We ran GGA-PBE on trigonal H3La2Se in P-3m1, no. 164 (compare: mixture) and found that its V_atom (PBE) is 16.69 A^3/atom and its formation energy (DFT-PBE) is -1.022 eV per atom.

We ran GGA-PBE on monoclinic CrO6Rb3Sc2 in C2/m, no. 12 (compare: mixture) and found that its V_atom (PBE) is 14.41 A^3/atom, its formation energy (DFT-PBE) is -2.290 eV per atom and its highest PBE-calculated magnetic moment on any atom is 2.46 Bohr magnetons.

When rhombohedral HfO3Pb in R3c, no. 161 (compare: mixture) is calculated with GGA-PBE, the V_atom (PBE) is 14.57 A^3/atom and the formation energy (DFT-PBE) is -2.506 eV per atom. When HfO3Pb (Pbam) is measured, the volume is 14.12 Å³/atom (diffraction).

We ran GGA-PBE on AgHgAsTe3 in Cc (compare: mixture) and found that its V_atom (PBE) is 32.08 A^3/atom and its formation energy (DFT-PBE) is -0.058 eV per atom.

We ran GGA-PBE on tetragonal BeMnO2 in P-4m2, no. 115 (compare: mixture) and found that its V_atom (PBE) is 9.28 A^3/atom, its formation energy (DFT-PBE) is -1.968 eV per atom and its highest PBE-calculated magnetic moment on any atom is 3.42 Bohr magnetons.

We ran GGA-PBE on hexagonal C5MoW4 in P-6m2, no. 187 (compare: mixture) and found that its V_atom (PBE) is 10.50 A^3/atom and its formation energy (DFT-PBE) is -0.140 eV per atom.

We ran GGA-PBE on hexagonal LaNi2O6Sb in P63/m, no. 176 (compare: mixture) and found that its V_atom (PBE) is 13.68 A^3/atom, its formation energy (DFT-PBE) is -1.645 eV per atom and its highest PBE-calculated magnetic moment on any atom is 1.51 Bohr magnetons.

We ran GGA-PBE on hexagonal CuPdSn in P63/mmc, no. 194 (compare: mixture) and found that its V_atom (PBE) is 16.82 A^3/atom and its formation energy (DFT-PBE) is -0.199 eV per atom.